Calculated properties

According to PBE, Mn3SeO6 (space group R3, No. 146) (using the Mn3TeO6 cell parameters) has a net moment of 0.70 μB/atom. At the PBEsol level, Y3GaN4 (space group R-3m, No. 166) shows an energy of formation of -1.39 eV/atom. In the lab, SiO2 (P3221) shows a volume of 12.58 Å³/atom (diffraction). At the PBE level, α-quartz SiO2 (space group P3221) shows a volume of 13.4 Å³/atom. At the AM05 level, HfTa3C4 (space group Pm-3m, No. 221) shows a volume of 11.2 Å³/atom. According to PBEsol, ordered Hf0.25Zr0.75O2 (space group Amm2, No. 38) (ε_biax = -3% in the (001) plane) has a calculated band gap of 4.22 eV. According to AM05, CrTiCN (space group R3m, No. 160) has a net moment of 0.24 μB/atom. According to PBE+D3(BJ), HfS3 (space group P21/m, No. 11) (-3% strain applied along the [001] axis) has a volume of 19.4 Å³/atom. At the PBEsol level, ZrPN3 (space group Amm2) (remark: without LO-TO splitting) shows a top optical phonon of 1084 cm-1.